Simulation summary

formula & symmetry & case & method & resistivity ρ at 300 K [μΩ cm] & measured \\
\hline
CaMgAg$_4$ & #216 & - & DFT (r2SCAN) & 11.9 & - \\
Ti$_3$Ge$_4$Si$_2$ & #21 & - & DFT (PBEsol) & 16.8 & - \\
RuCu$_3$ & #221 & - & DFT (PBEsol) & 24.6 & - \\
ZrPtGe & P63mc & - & DFT (PBEsol) & 61.1 & ZrPtGe (Pnma): resistivity = 431 μΩ cm (polycrystal, 300 K, four-probe) \\
TiNbPt$_6$ & #123 & same cell size and shape as TiNbRu$_6$ & DFT (PBEsol) & 34.4 & - \\
TiW$_3$Si$_8$ & #47 & - & DFT (PBEsol) & 17.5 & - \\
Hf2VNbN4 & P3m1 & on the lattice of Hf2TaNbN4 & DFT (r2SCAN) & 101.2 & - \\
Au3Ni & P63/mmc & - & DFT (PBEsol) & 4.6 & - \\
ordered Zr$_{0.5}$Ti$_{0.5}$Si & #26 & - & DFT (r2SCAN) & 22.8 & - \\
Zr$_4$O & #221 & - & DFT (PBEsol) & 19.0 & - \\
ordered MgHf$_{0.5}$Zr$_{0.5}$Rh$_2$ & #123 & - & DFT (PBEsol) & 11.4 & - \\
TaWMo & Amm2 & - & DFT (PBEsol) & 4.3 & - \\
ordered Ta$_{0.5}$Nb$_{0.5}$W$_2$ & #164 & - & DFT (PBEsol) & 3.8 & - \\
SrZnSi & P63/mmc & on the lattice of BaZnSi & DFT (r2SCAN) & 97.1 & - \\
MgPtZn & #38 & - & DFT (PBEsol) & 8.0 & - \\
LaLuPS & #160 & - & DFT (r2SCAN) & 16.8 & - \\
SrSi & #166 & - & DFT (r2SCAN) & 16.4 & - \\
Mo$_3$Sn & #223 & same cell size and shape as Mo$_3$Al & DFT (PBEsol) & 12.5 & - \\
MoRu$_2$ & #194 & - & DFT (PBEsol) & 15.3 & - \\
Hf$_2$Nb$_2$In & #139 & - & DFT (PBEsol) & 30.7 & - \\
CaCu$_2$P & #119 & - & DFT (PBEsol) & 65.6 & - \\
Ti$_2$ZnAl$_3$ & #194 & same cell size and shape as Sc$_2$ZnAl$_3$ & DFT (r2SCAN) & 57.8 & - \\
TiTaSi$_2$ & #71 & - & DFT (PBEsol) & 25.7 & - \\
TaIr$_2$Cu & #139 & - & DFT (PBEsol) & 11.6 & - \\
Cu3Cd & Pm-3m & - & DFT (r2SCAN) & 3.7 & - \\
Ti$_5$CuAl$_4$ & #123 & - & DFT (r2SCAN) & 24.2 & - \\
Mo4Ru3Al & P4/mmm & - & DFT (PBEsol) & 26.0 & - \\
WMo5 & Cmmm & - & DFT (r2SCAN) & 5.9 & - \\
HfAu & #123 & - & DFT (r2SCAN) & 25.1 & - \\
TiIr$_3$ & #194 & - & DFT (PBEsol) & 36.1 & - \\
YHfP$_2$ & #166 & - & DFT (PBEsol) & 17.8 & - \\
Ti$_2$VC$_3$ & #164 & - & DFT (PBEsol) & 27.6 & - \\